DFT-r2SCAN gives CsRbZrF$_6$ (P-3m1) (-1.5% uniaxial strain parallel to [1-100]) (remark: doubtful: the result may have an error that comes from the set-up or the analysis) an average electron effective mass of 5.04 m_e.

MACE-MPA-0 (machine-learned potential) gives NaCuO (P4/mmm) a bulk modulus K of 56 GPa.

DFT-PBEsol predicts that germanium-IV (at 4 gigapascals) has a lowest zone-center optical phonon frequency (negative if imaginary) of 65.98 cm^-1.

DFT-PBEsol predicts that NaLi$_2$H$_3$ (P-3m1) (-1% uniaxial strain parallel to [11-20]) has an atomic volume of 9.7 Å3/atom.

Experimentally, CoPt (P4/mmm) has a volume of 13.34 Å³/atom (diffraction). DFT-PBE gives L10 CoPt (P4/mmm) an atomic volume of 13.5 Å3/atom.

DFT-PBE gives L10 iron platinum (P4/mmm) a lowest zone-center optical phonon frequency (negative if imaginary) of 161.3 cm^-1.

PBE+D3(BJ) gives a freestanding sheet of WMo$_2$SnTe$_8$ (+0.75% in-plane uniaxial strain perpendicular to the shortest lattice vector) an in-plane transverse strain of -0.144 %.

HSEsol predicts that La$_2$ScInO$_6$ (P2$_1$/c) ((001) plane strained biaxially by +2.4%) has a calculated band gap of 5.65 eV.

DFT-HSE06 predicts that Mg4GeSiO8 (I-4) has a calculated band gap of 5.33 eV.

Measurements on ZrO2 (P42/nmc) find a highest zone-centre phonon of 648 cm⁻¹ (tetragonal, powder, Raman spectroscopy). DFT-PBE gives zirconium oxide (ZrO$_2$) (P4$_2$/nmc) (remark: without LO-TO splitting) a maximum zone-center phonon frequency (no LO-TO splitting) of 626 cm^-1.

PBE+D3 predicts that thortveitite-type In2Ge2O7 (C2/m) (at 3 GPa) (remark: doubtful) has a reciprocal of the direction-averaged inverse hole effective mass of 1.255 m_e.

SevenNet-0 (machine-learned potential) gives SnGeSiO6 (P2) an atomic volume of 17.6 Å3/atom.